Sc4CaB4ON2 (P-3m1, No. 164), spin-orbit: if heavy | r2SCAN | phonon-limited electrical resistivity at room temperature in the lowest-resistivity direction 28.42 uOhm cm | resistivity anisotropy ρ_max/ρ_min 334.41 | Ziman resistivity ρe-ph at T = 77 K (r²SCAN plus SOC correction, if any) 1.55 uOhm cm | relative increase in electron-phonon resistivity with temperature at room temperature in r²SCAN (spin-orbit correction included, if any) 0.499 % per K | Drude momentum relaxation time of electrons at room temperature in r2SCAN, with any spin-orbit coupling correction included 16.8 fs | unscreened free-carrier plasma energy (r2SCAN meta-GGA, any SOC correction included) 2.61 eV
Bi5TiLa3 (P63/mcm, No. 193) | r2SCAN | volume 30 Å³/atom; vs expt.: volume 29.26 Å³/atom (293 K, diffraction)
GaPSe4 (P-42c, No. 112) | AMSET without the carriers' screening of phonons (r2SCAN's bands fitted to HSE06's, with spin-orbit coupling) | μn at 900 K from AMSET 8 cm2/V·s | maximum n-type power factor at 900 K (AMSET) 4.0 μW/(cm K²) | AMSET-predicted Seebeck coefficient α at 900 K for 10¹⁹ cm⁻³ electron doping -395 μV K⁻¹ | ZT at optimal n-type doping (T = 900 K, assumed κL) 0.31 | electron drift mobility along the second-best axis at T = 900 K from AMSET 7 cm2/V·s | electron POP scattering rate at 900 K (undoped crystal) 230.3 per ps
Hf31C16N16 (R3m, No. 160) | r2SCAN | crystal density 12.83 g/cm^3 | decomposition energy (negative if stable) 46 meV per atom | crystal binding energy relative to isolated atoms 7.79 eV atom⁻¹ | electronic density of states at the Fermi level N(EF) 0.18 per eV per atom
AlIn2Cu3O6 (C2/m, No. 12) | r2SCAN | static dielectric constant 9
InHgCuTe3 (P2221, No. 17), temperature: 300 | Boltzmann equation in r2SCAN | mean fractional phonon linewidth ⟨Γ/ω⟩ at room temperature from r²SCAN 3.8 % | relative coherence contribution to the lattice thermal conductivity at room temperature (BTE, r2SCAN) 13.12 %
GeSbTe (P3m1, No. 156), temperature: 300, bands: hse06, carriers: electrons, doping: 19 | strained cells' stresses (r2SCAN+rVV10) | longitudinal elastic constant supplied to AMSET 67 GPa
Sn2InTeSe2 (010) surface (Imm2, No. 44) | r2SCAN | work function φ 4.0 eV
V2P2O7 (C2/c, No. 15) | r2SCAN+U | enthalpy of formation -2.5 eV atom⁻¹
Co2MnVSb2 (P-4m2, No. 115) | r2SCAN | shear modulus G 68 GPa | Young's modulus 174 GPa
PdZn2O3 (P42/mmc, No. 131) | r2SCAN | crystal density 6.55 g/cm^3 | decomposition energy (negative if stable) 23 meV per atom | crystal binding energy relative to isolated atoms 3.86 eV atom⁻¹
La2BaN6 (I4/mmm, No. 139) | r2SCAN | crystal density 5.88 g/cm^3 | decomposition energy (negative if stable) 101 meV per atom | crystal binding energy relative to isolated atoms 5.11 eV atom⁻¹ | electronic density of states at the Fermi level N(EF) 0.32 per eV per atom
PdBe4 (I4/m) | r2SCAN | magnetic moment 0.0 μB per atom
PtGeIrAsS2 (Pc, No. 7) | r2SCAN+rVV10 | crystal density 10.00 g/cm^3 | decomposition energy (negative if stable) 27 meV per atom | crystal binding energy relative to isolated atoms 5.18 eV atom⁻¹
Ni3Mg2O8 (C2/m, No. 12), temperature: 300 | r2SCAN+U | lattice thermal conductivity along the most conductive direction at room temperature (BTE, r2SCAN+U) 31.27 W/mK | directionally averaged isotopically pure lattice thermal conductivity κ_lat at room temperature from the Boltzmann transport equation with r²SCAN+U 26.30 W/mK | four-phonon contribution to the total scattering rate of heat-carrying phonons at room temperature (BTE, r2SCAN+U) 4.2 % | MFP above which phonons contribute half of κL at room temperature from the Boltzmann transport equation with r²SCAN+U 71.3 nm | κph,a (300 K, r2SCAN+U BTE) 18.27 W/mK | κ_lat,b (300 K, BTE, r²SCAN+U) 29.65 W/mK
CsZn2Bi2 (I4/mmm) | r2SCAN | B0 25 GPa
half-Heusler LuNiSb (F-43m) | r2SCAN | magnetic moment 0.0 μB per atom
BeCl2 (Cmce, No. 64) | HSE06+D3 | computed band gap 6.8 eV
AlGe3O8 (Cmmm, No. 65) | r2SCAN+rVV10 | plasma frequency along the a axis 2.01 eV | plasma frequency along the b axis 1.98 eV | c-axis plasma energy ħω_p 1.37 eV | largest plasma energy ħω_p along any direction 2.01 eV
SnTl2Sb3O12 (P312, No. 149) | r2SCAN+rVV10 | transport spin polarisation Pt (negative for minority spin) 0.00 % | root mean square Fermi velocity 4.78 10⁵ m/s | minimum plasma energy ħω_p over all directions 2.40 eV | resistivity–mean free path product 40.7 10⁻¹⁶ Ω m² | ρλ along the best axis 39.9 10⁻¹⁶ Ω m² | worst-axis ρλ product 42.4 10⁻¹⁶ Ω m²
BaTeF6 (P21/c, No. 14) | r2SCAN+rVV10 | shear modulus G 20 GPa | Young's modulus 52 GPa
Bi4PbPd2 (I4/mmm, No. 139) | optB86b-vdW | crystal density 11.67 g/cm^3 | decomposition energy (negative if stable) 34 meV per atom | electronic density of states at the Fermi level N(EF) 0.43 per eV per atom
NbTi6Gd9O28 (R-3m, No. 166) | r2SCAN (remark: without LO-TO splitting) | ω_max(Γ) 796 cm^-1
Hg3SeS2 (Pnma, No. 62), start: HSE06 | G0W0@HSE06 with spin-orbit coupling | G0W0 class margin 0.85 eV | E_inv (G0W0, negative for inverted bands) 0.85 eV
NaSrCdAlS4 (Pc) | DD-r2SCANH with spin-orbit coupling | Eg^dir − Eg (DD-r2SCANH) 0.09 eV
MoTe2 (P-3m1, No. 164) | vdW-DF3-opt2 | enthalpy of formation -0.2 eV atom⁻¹; vs expt.: MoTe2 (P21/m): formation enthalpy -84 kJ/mol (powder, 298.15 K, quoted from O'Hare and Hope)
K4Ga4Ge12Si7 (P-43n), temperature: 300 | Boltzmann equation in r2SCAN | directionally averaged lattice thermal conductivity κL at room temperature from the r2SCAN phonon BTE 5.59 W/mK | smallest principal value of the lattice thermal conductivity tensor at room temperature from the Boltzmann transport equation with r²SCAN 5.59 W/mK | lattice thermal conductivity anisotropy ratio κ_max/κ_min at room temperature (BTE, r2SCAN) 1.00 | mean fractional phonon linewidth ⟨Γ/ω⟩ at room temperature from r²SCAN 0.7 % | relative coherence contribution to the lattice thermal conductivity at room temperature (BTE, r2SCAN) 4.26 %
Be2W5Si (I4/mcm, No. 140) | r2SCAN | volume 13 Å³/atom
Ti2VO4 (Fdd2) | r2SCAN+U | B0 176 GPa
NiS2 (Fd-3m, No. 227) | r2SCAN+rVV10 | enthalpy of formation -0.3 eV atom⁻¹; vs expt.: NiS2 (Pa-3): formation enthalpy -131.4 kJ/mol, or -0.454 eV/atom (298 K)
Cd2SbI (I-42d, No. 122), temperature: 300 | Boltzmann equation in PET-MAD, on a structure that the potential relaxed and DFT didn't | avg. phonon linewidth/frequency (300 K, BTE, ML potential) 13.06 %
TcLaNa2O6 (P21, No. 4) | r2SCAN | computed Kane parameter Ep for the transition across the lowest direct bandgap 0.01 eV